{"compound": "1T-RhTe2", "system": "+2.4% (0001) biaxial strain", "method": "PET-MAD-S 1.6 (machine-learned potential)", "atomic volume [A^3/atom]": 25.2, "experimental value": "unstrained RhTe2 (Pa-3): volume = 22.27 Å³/atom (diffraction)"}
{"compound": "Na2H3CO4F", "space_group": "P21/m", "system": "-2% biaxial strain in the (010) plane", "method": "vdW-DF-cx", "effective mass of electrons [m_e]": 0.61}
{"compound": "Ca2In2O5", "space_group": "C2/c", "method": "PBEsol", "min. optical phonon freq. at Γ (imag. as negative) [cm-1]": -177.6}
{"compound": "Al2TaNbO8", "space_group": "Cm", "method": "PBE", "a-axis lattice constant [Å]": 12.26, "unit-cell parameter b [Å]": 3.801, "lattice parameter c [Å]": 6.523, "crystallographic density D_x [g/cm³]": 5.228, "average nearest-neighbor distance ⟨d_NN⟩ [Å]": 1.877, "angle between the a and c axes of the conventional cell [°]": 107.7}
{"compound": "HfNb2N3", "space_group": "I4/mmm", "method": "LDA", "N(E) within ~0.2 eV of E_F [states/eV per atom]": 0.310}
{"compound": "t-HfO2", "system": "-1% (001) biaxial strain", "method": "PBE", "a-axis lattice constant [Å]": 3.553, "lattice parameter c [Å]": 5.252, "crystallographic density D_x [g/cm³]": 10.54, "average nearest-neighbor distance ⟨d_NN⟩ [Å]": 2.054, "shortest bond length from Hf to its first coordination sphere [Å]": 2.054, "d_max from Hf to its first coordination shell [Å]": 2.054, "experimental value": "unstrained HfO2 (phase not stated): density = 10.1 g/cm³"}
{"compound": "ordered In0.5Al0.5N", "space_group": "P3m1", "system": "+3% strain applied along the [0001] axis", "method": "PBE0@PBE", "computed smallest valence-to-conduction band gap at the same k-point [eV]": 2.121, "experimental value": "In0.5Al0.5N (alloy, wurtzite, P63mc): optical gap = 2.56 eV (film, sputtered on sapphire, degenerate n-type 10^20-10^21 cm-3, Burstein-Moss shifted)"}
{"compound": "CuFeV4O12", "space_group": "P-1", "system": "+0.5% strain applied along the [100] axis", "method": "LDA", "atomic volume [A^3/atom]": 12.0}
{"compound": "CdHgZnS3", "space_group": "P3m1", "method": "PET-MAD-S 1.6 (machine-learned potential)", "min. optical phonon freq. at Γ (imag. as negative) [cm-1]": 27.58}
{"compound": "Ge2BiSbTe5", "space_group": "P1", "system": "ordered, space group P1, 56% unlike pairs", "method": "PBEsol", "atomic volume [A^3/atom]": 30.8}
{"compound": "ordered Hf0.5Ti0.5N", "space_group": "P4/mmm", "system": "with the lattice vectors of HfZrN2", "method": "PBE", "N(E) within ~0.2 eV of E_F [states/eV per atom]": 0.472, "Fermi velocity averaged over the Fermi surface [10⁵ m/s]": 6.554}
{"compound": "Sn3Ge4Se4Te3", "space_group": "R3m", "system": "+0.8% biaxial strain in the (0001) plane", "method": "rev-vdW-DF2", "computed band gap [eV]": 0.22}